Rb(H2SeO3)(HSeO3) (P212121): calculated and measured properties

Volume. Experiment gives 13.84 Å³/atom (diffraction) and 13.74 Å³/atom (diffraction). Calculations give 15.26 Å³/atom with PBE, 14.71 Å³/atom with HSE06, 13.47 Å³/atom with HSE06+D3, 14.67 Å³/atom with PBE0, 13.84 Å³/atom with r²SCAN, 14.81 Å³/atom with AM05, 13.68 Å³/atom with PBEsol, 12.38 Å³/atom with LDA, 13.72 Å³/atom with r2SCAN0, 13.73 Å³/atom with rVV10, 14.77 Å³/atom with vdW-DF2, 17.68 Å³/atom with RPBE, 13.4 Å³/atom with vdW-DF3-opt2 and 15.68 Å³/atom with BEEF-vdW.

Band gap. Experiment gives 4.84 eV (optical gap, single crystal, 293 K, optical absorption edge). Calculations give 7.11 eV with G₀W₀@r2SCAN, plus r2SCAN's shift by spin-orbit coupling, on the r2SCAN structure, 4.15 eV with PBE, 4.55 eV with r2SCAN+rVV10, 4.04 eV with LDA, 5.26 eV with TASK, on the r2SCAN structure, 4.13 eV with PBEsol, 5.63 eV with HSE06, 4.08 eV with revPBE, 4.62 eV with r²SCAN, 5.46 eV with mBJ, on the r2SCAN structure, 4.01 eV with optB88-vdW, 6.54 eV with PBE0, 5.63 eV with HSE06 with spin-orbit coupling, on the r2SCAN structure and 4.45 eV with MS2.